We ran EAM (force field) on W$_2$Ta(010) surface in Fmmm, orthorhombic (4.6 Å film) and found that its specific surface energy is 2.3 J/m2.
We ran PBE on NiCoSi$_4$(11-20) surface in R-3m, rhombohedral (7.5 Å film) (remark: doubtful: it includes the strain energy of another functional's geometry) and found that its specific surface energy is 1.4 J/m2.
When a neutral vacancy on the Au sublattice in δ-SnAu (32-atom cell, Au-rich) is calculated with revPBE, the formation energy is 0.6 eV.
When Ni$_3$CoFe$_3$ in Imm2, orthorhombic is calculated with MEAM (force field), the VRH shear modulus G is 69.13 GPa and the isotropic Young's modulus in the Voigt–Reuss–Hill (VRH) scheme is 184.3 GPa.
When the (10-10) surface of hcp Ni in P63/mmc (8.6 Å film) is calculated with PBE, the total magnetic moment per atom is 0.7 μ_B/atom.
When a (100) film of TiNiSi2 (about 8 Å thick (on the ordered crystal's own axes), with Hf for the outermost Ti) is calculated with PBEsol, the mean nearest-neighbour distance is 2.391 angstrom, the height difference Δz between the highest and lowest atoms is 6.030 angstrom and the nearest-neighbour separation between a substitutional atom and the host film is 2.581 angstrom.
We ran PET-OMAD-S (machine-learned potential) on ZnCd$_4$S$_5$ in Cm, monoclinic and found that its ΔH$_f$ is -0.7 eV atom⁻¹.
We ran PBE on the (110) surface of SrCa2F6 in Immm (6.5 Å film) and found that its mean nearest-neighbour distance is 2.379 angstrom, its vertical distance between the film's topmost and bottommost nuclei is 4.843 angstrom and its shortest interatomic distance is 2.332 angstrom.
When a (010) film of PtGe (about 7 Å thick, with Pd for the outermost Pt) is calculated with PBEsol, the mean nearest-neighbour distance is 2.464 angstrom, the height difference Δz between the highest and lowest atoms is 5.474 angstrom and the nearest-neighbour separation between a substitutional atom and the host film is 2.439 angstrom.
We ran r²SCAN on Sb substituting for Zr in Ba2ZrTiO6 in Fm-3m (1 in 4) (remark: doubtful) and found that its substitution energy E$_{sub}$ is 7.6 eV.
When ZnMgSe$_2$(11-20) surface in P3m1, trigonal (8.2 Å film) is calculated with PBEsol, the ionisation energy is 6.1 eV.
When ScGeSi in F222 is calculated with PBEsol, the mean density of states in a window of roughly ±0.4 eV centred on E$_F$ is 0.438 states/eV per atom.
When orthorhombic PbCsBr$_3$(010) surface in Pnma, orthorhombic (4.5 Å film) is calculated with HSE06@PBE, the CBM depth below vacuum is 2.3 eV.
We ran HSEsol on a 2D slab of 4H-SnS$_2$ (3 layers) and found that its ionisation energy is 7.3 eV. Measurements on SnS2 (P-3m1) find an ionisation energy of 6.54 eV.
When TiHfO$_4$ in P2$_1$/m, monoclinic is calculated with GLLB-SC, the theoretical bandgap is 4.9 eV. When TiHfO4 (orthorhombic, Pbcn) is measured, the optical gap is 3.42 eV (nanostructure, nanocrystalline sputtered film, allowed indirect transition, optical transmission).
When tetragonal rutile SnO$_2$ is calculated with RPBE+D3, the mean atomic volume is 13 A^3/atom. Experiment gives SnO2 (P42/mnm) a volume of 11.92 Å³/atom (diffraction).